Computed values

We ran PBEsol on MnP-type iron(III) phosphide (+4.5% shear, axes [100] and [001]) and found that its N(E) within ~0.2 eV of E_F is 0.295 states/eV per atom, its maximum site-projected spin moment is 0.577 μB, its E(ε) − E(0) is 11.19 meV per atom and its shear component of the stress tensor is 7.267 GPa. In the lab, unstrained FeP (MnP-type orthorhombic, helimagnetic, Pnma) shows an ordered moment of 0.46 μB (for Fe, neutron diffraction). We ran PBE on GaInSb2 (P3m1) (uniaxially strained by +1.5% along [1-100]) and found that its E(ε) − E(0) is 1.354 meV per atom and its uniaxial stress (+ tensile, − compressive) is 0.903 GPa. When MoW3S2Se6 (Pm) (ε = +4.5% along [010], all other strain components zero) is calculated with optB88-vdW, the electron effective mass is 0.61 m_e. We ran LDA on rutile-type ZrO2 (P42/mnm) and found that its ρ is 5.458 g/cm3, its mean nearest-neighbour (NN) spacing is 2.083 Å, its cell length a is 4.820 Å, its lattice constant c is 3.228 Å and its shortest interatomic distance involving Zr is 2.083 Å. When ZrO2 (phase not stated) is measured, the density is 5850 kg/m³. We ran PBEsol on CdMg3N2I2 (Cmm2) (uniaxially strained by +1.6% along [010]) and found that its cell length a is 7.454 Å, its b lattice parameter is 7.738 Å, its lattice constant c is 6.158 Å, its ρ is 4.368 g/cm3, its mean nearest-neighbour (NN) spacing is 2.273 Å and its shortest Mg–neighbor distance in the first coordination shell is 2.052 Å. We ran MACE-MPA-0 (machine-learned potential) on GeSi2O6 (C222) (+3% uniaxial strain along [001], other dimensions held) and found that its E(ε) − E(0) is 6.772 meV per atom and its uniaxial stress (+ tensile, − compressive) is 4.800 GPa. When ScGaSi2O7 (C2) is calculated with PBEsol, the ΔH_f is -2.8 eV atom⁻¹. We ran r2SCAN+rVV10 on Nb2CN (I4/mmm) (remark: doubtful: it includes the strain energy of another functional's geometry) and found that its relative energy E_rel (reference: P4/nmm ordering) is -15.07 meV per atom. When TiNiGeSi (Pmn21) is calculated with PET-OMat-S (machine-learned potential), the lowest optical-branch frequency at the BZ center (negative for an imaginary mode) is 72.77 cm⁻¹. When AuAlSTe (R3m) is calculated with PBE+D3(BJ), the cell length a is 4.209 Å, the lattice constant c is 19.86 Å, the ρ is 6.272 g/cm3 and the mean nearest-neighbour (NN) spacing is 2.386 Å. We ran HSE06 on ScAgCs2Cl6 (Fm-3m) and found that its calculated direct gap E_g,dir is 5.076 eV. We ran PBE on wurtzite aluminium nitride (P63mc) and found that its ΔH_f is -1.4 eV atom⁻¹. Experiment gives AlN (P63mc) a formation enthalpy of -76.5 kcal/mol (298 K).